Computed values

We ran r²SCAN+D3(BJ)-ATM on Sr₂Zn₃O₅ [Immm] and found that its computed widest gap near the Fermi level is 0.995 eV and its computed gap between filled and empty levels is 0.995 eV.
When RbLiBr2 [Immm] is calculated with PBEsol+D3, the volume is 30.4 Å³/atom. Experiment gives RbLiBr2 (Cmcm) a volume of 31.56 Å³/atom (diffraction).
We ran SevenNet-l3i5 (machine-learned potential) on ordered Hf₀.₅Zr₀.₅MoSi [Pmn2₁] and found that its transverse speed of sound in a polycrystal is 2.554 km/s and its elastic Debye temperature is 333.2 K.
When a neutral As vacancy (site 3 of 3) in Ca2NbNi3As4 [P-4m2] (30-atom cell) is calculated with HSE06, the density of states within about 0.4 eV of the Fermi level is 0.397 states/eV per atom.
When a neutral Ba vacancy (6-fold site) in barium orthothiosilicate [Ama2] (28 atoms/cell) is calculated with r2SCAN, the net spin moment of the cell is 2 μB and the largest spin moment on one atom is 0.286 μB.
We ran rVV10 on a sheet of Ti2SbTe2 [R-3m] (3 layers) and found that its cleavage energy is 0.52 J/m2.
When the (11-20) face of ordered Cd₀.₇₅Zn₀.₂₅S [R3m] (4.0-Å-thick slab) is calculated with r2SCAN, the surface energy is 0.37 J/m2.
We ran r2SCAN on a Co-on-Ni substitution in TiTaNiAu [P4mm] (1/8 substitution) and found that its lattice constant a is 3.190 Å, its lattice constant c is 6.059 Å, its mean distance from the doped site to its 14 nearest neighbours is 2.864 Å and its change in volume per atom is -0.052 %.
When a Mg-on-Al substitution in InGa₃Al₂P₆ [C222] (1/4 substitution) is calculated with HSE06, the computed widest gap near the Fermi level is 2.118 eV and the computed gap between filled and empty levels is 0.000 eV.
When a neutral Ga-on-Se antisite (site 3 of 3) in Ga4Se3S [P-6m2] (48-atom cell) is calculated with r²SCAN+D3(BJ) (remark: doubtful: the moment doesn't fit the electron count, so bands are partly filled on this k-mesh), the net spin moment of the cell is 0.750 μB and the largest spin moment on one atom is 0.111 μB.
We ran r2SCAN on Cl substituting for O (3-fold site) in CaPt2AuO6 [C2/m] (1 in 18) (remark: doubtful: the average over energy may be far from the value at the Fermi level itself, and can even change the other way) and found that its density of states within about 0.4 eV of the Fermi level is 0.206 states/eV per atom.
We ran vdW-DF3-opt2 on LaYGeSe [R3m] (remark: doubtful: the average over energy may be far from the value at the Fermi level itself, and can even change the other way) and found that its density of states within about 0.4 eV of the Fermi level is 0.339 states/eV per atom.
We ran r2SCAN on a neutral Co vacancy (6-fold site) in Y₃Co₇Ni₂ [C2/m] (36 atoms/cell) and found that its mean outward shift of the defect site's first shell of neighbours is 0.047 Å and its largest shift of a host atom is 0.088 Å.
When the (100) face of SrCaMgAsSb [Cmc2₁] (9.0-Å-thick slab) is calculated with HSE06, the computed band gap is 1.15 eV.
We ran HSEsol on the (010) face of TiV₆Mo₅ [Cmmm] (19.4-Å-thick slab) (remark: doubtful: it includes the strain energy of another functional's geometry) and found that its surface energy is 3.06 J/m2.
We ran LDA on a neutral Cr vacancy in ZrCrB [P4/nmm] (24 atoms/cell) and found that its density of states within about 0.4 eV of the Fermi level is 0.811 states/eV per atom.
We ran r2SCAN on a neutral Al vacancy in Al2BiSbO8 [Cmmm] (24-atom cell) and found that its net spin moment of the cell is 3 μB and its largest spin moment on one atom is 0.589 μB.
We ran r²SCAN+D3(BJ)-ATM+SOC on a neutral N vacancy (site 3 of 3) in ScHf₄N₅ [R-3m] (30-atom host supercell, chemical potentials taken from the elemental phases) (remark: doubtful: it includes the strain energy of another functional's geometry) and found that its formation energy is 4.32 eV.
When a Ba-on-K substitution in potassium trivanadate [P2₁/m] (1/4 substitution) is calculated with r²SCAN0 (remark: doubtful), the computed widest gap near the Fermi level is 2.721 eV and the computed gap between filled and empty levels is 2.721 eV. As measured, undoped KV3O8 (P21/m) has a band gap of 1.91 eV (powder, diffuse reflectance).
When Cs₂OsO₄ [I-42m] is calculated with PBEsol (remark: doubtful), the hole mass (harmonic mean over directions) is 8.719 m_e.
When La₂Pd₂Cu [Immm] is calculated with PBEsol, the volume is 21.4 Å³/atom.
We ran r2SCAN on neutral Ir on the Sn site in TiMnIrSn [F-43m] (32-atom host supercell, chemical potentials taken from the elemental phases) (remark: doubtful: the cells may be in different spin or electronic states, so their differences needn't come from the stated change) and found that its formation energy is 0.10 eV.
We ran PBEsol on the (001) face of magnesium orthogermanate [Fddd] (5.4-Å-thick slab) and found that its ionization potential is 6.64 eV.
When Cu substituting for Ag in Y2Pd5Ag [I4/mmm] (1 in 4) is calculated with PBEsol (remark: doubtful), the density of states within about 0.4 eV of the Fermi level is 0.177 states/eV per atom.
When Mg₃Y₃Zn₂Al [P-62m] is calculated with PBEsol, the volume is 22.4 Å³/atom.
We ran r2SCAN on La₅Pt₂Sn [Fmmm] and found that its density of states within about 0.4 eV of the Fermi level is 0.943 states/eV per atom.
We ran optB86b-vdW on the (101) face of cristobalite-type germanium(IV) oxide [P4₁2₁2] (8.2-Å-thick slab) (remark: doubtful: it includes the strain energy of another functional's geometry) and found that its surface energy is 0.51 J/m2.
We ran HISS on Ti3In [Fm-3m] and found that its computed band gap is 0.00 eV.
We ran PBEsol on a Se-on-As substitution (site 4 of 4) in In₂Ga₃AlAs₆ [Pmm2] (1/12 substitution) (remark: doubtful) and found that its substitution energy is -0.03 eV.
When a Sn-on-In substitution (site 2 of 2) in ScIn₂CrO₆ [R3] (1/8 substitution) is calculated with r2SCAN, the lattice constant a is 5.348 Å, the lattice constant c is 14.13 Å, the mean distance from the doped site to its 6 nearest neighbours is 2.243 Å and the change in volume per atom is 0.386 %.
When Na₂SiN₂ [C2/m] is calculated with HSE12s, the computed band gap is 1.27 eV.
When the (010) face of KTlCu₂Cl₄ [I222] (14.7-Å-thick slab) is calculated with HSE06, the computed band gap is 4.15 eV.